Computed values

Experiment gives Ca2ZnN2 (I4/mmm) a formation enthalpy of -378.9 kJ/mol (powder, high-temperature oxide melt drop solution calorimetry). HSE06 gives Ca2ZnN2 (I4/mmm) a ΔEf of -0.67 eV per atom.

HSE06 gives trigonal La₂UN₂ (P3̄m1, #164) a net spin moment of 0.02 Bohr magnetons per atom.

r²SCAN+U predicts that Fe8Si3O16 (P1) has a maximum local magnetic moment of 3.99 μ_B, a magnetization of 0.08 T and a lowest energy among non-FM spin configurations, referenced to FM of -47 meV per magnetic atom.

As measured, Ag2O3 (Fdd2) has a density of 7.084 g/cm³. r²SCAN+rVV10 gives Ag2O3 (Fdd2) a mass density of 7.16 g/cm³ and a cohesive energy of the solid of 3.07 eV per atom.

PBEsol, quasi-harmonic to first order gives Co2BeSi (Fm-3m) an αL (directional mean, 300 K, PBEsol) of 8.8 ×10⁻⁶ K⁻¹, a mean linear CTE (300–1000 K, PBEsol) of 10.3 ×10⁻⁶ K⁻¹, a GGA-PBEsol mean Grüneisen coefficient at 300 K of 1.73 and a PBEsol temperature derivative of pressure at constant volume at 300 K of 6.27 MPa/K.

r²SCAN+U predicts that cubic Cu₂CoO₄ (Fd3̄m, #227) has a net spin moment of 0.14 Bohr magnetons per atom.

r2SCAN gives tetragonal MgCdF₄ (I4₁/a, #88) a mean atomic volume of 12.1 Å^3/atom.

r²SCAN+rVV10 with independent particles and HSE06's gap, where absorption reaches 1 per μm gives K2LiTlCl6 (Fm-3m) (gap: HSE06, wavelength: 589, thickness: 500) an absorption onset (α = 1 μm⁻¹) of 3.45 eV.

In the lab, LaPtSn (Pnma) shows a volume of 23.63 Å³/atom (diffraction). r2SCAN predicts that HP-LaPtSn has a mean atomic volume of 23.9 Å^3/atom.

r²SCAN+rVV10 gives monoclinic Rb₂TeSe₄ (C2/m, #12) an energy released on O₂ uptake of 3.25 eV per molecule and an O₂ uptake by weight in the first reaction step of 6.5 %.

r²SCAN+U gives orthorhombic Li₂OsVO₆ (Pnn2, #34) a ΔEf of -1.95 eV per atom.

In experiments on MnBr2 (hexagonal, P-3m1), the formation enthalpy is -384.9 kJ/mol, or -1.33 eV/atom (298 K). r²SCAN+rVV10 gives monoclinic manganese bromide (C2/m, #12) a ΔEf of -1.20 eV per atom.

r2SCAN predicts that monoclinic Sr₃MoO₆ (P2₁/c, #14) has a mass density of 5.14 g/cm³, an energy relative to competing phases of 13 meV per atom and a cohesive energy of the solid of 5.67 eV per atom.

r2SCAN predicts that Ca3NiTcO6 (R-3c) has a mean atomic volume of 12.1 Å^3/atom.

r²SCAN+rVV10 predicts that tetragonal PmAgSb₂ (P4/nmm, #129) has a mass density of 8.19 g/cm³, an energy relative to competing phases of -64 meV per atom and a DOS at the Fermi level of 0.20 per eV per atom.

r²SCAN+rVV10 gives rhombohedral Ta₄CPS (R3̄m, #166) a net spin moment of 0.00 Bohr magnetons per atom.

r²SCAN+U+rVV10 predicts that GaV(OH)6 (P1) has a mass density of 3.65 g/cm³ and an energy relative to competing phases of 28 meV per atom.

As measured, AgCoF5 (C2/c) has a volume of 13.41 Å³/atom (293 K, diffraction). r²SCAN+rVV10 gives AgCoF5 (C2/c) a mean atomic volume of 13.2 Å^3/atom.

r2SCAN predicts that K2GeH6 (Fm-3m) has a ΔEf of -0.08 eV per atom.

HSE06 predicts that tetragonal SrCaCr₂O₄ (P4/mmm, #123) has a calculated energy band gap of 2.04 eV.

HSE06 predicts that tetragonal Hg₂SiO₄ (I4̄2d, #122) has a calculated energy band gap of 4.12 eV.

DD-r²SCANH with spin-orbit coupling gives rhombohedral AgBi₂SbO₆ (R3, #146) a calculated energy band gap of 3.68 eV.

In experiments on Cu2ZnSnSe4 (I-4), the band gap is 1.0 eV. HSE06 predicts that kesterite-type CZTSe has a calculated energy band gap of 0.88 eV.

r²SCAN+rVV10 predicts that trigonal GeSbI₂ (P3̄m1, #164) has a mass density of 5.32 g/cm³, an energy relative to competing phases of 31 meV per atom and a cohesive energy of the solid of 2.66 eV per atom.